First-principles data

We ran DFT (PBEsol) on an O-on-N substitution (next to 4 Al and 2 Sc) in ScAlN2 (C2/m) (1-in-16 replacement) and found that its lattice constant a is 10.05 Å, its b is 3.028 Å, its cell parameter along the c axis is 5.256 Å, its average of the 6 shortest interatomic distances from the doping site is 2.205 Å and its change in cell volume per atom is -0.082 %. When a sheet of WMoS2Se2 (Cm) (2 monolayers) is calculated with DFT-LDA, the computed minimum direct band gap is 1.383 eV. In the lab, WMoS2Se2 (alloy, P63/mmc) shows an optical gap of 1.74 eV (nanostructure, UV-Vis absorbance). We ran DFT-LDA on the (111) facet of Ti3Ag (Pm-3m) (film thickness 9.3 Å) and found that its work function Φ is 3.95 eV. We ran PET-OMat-S+D3(BJ) (machine-learned potential) on a Fe-on-Al substitution in In2AlGaAs3Sb (Pm) (1-in-4 replacement) and found that its substitution energy is 1.75 eV.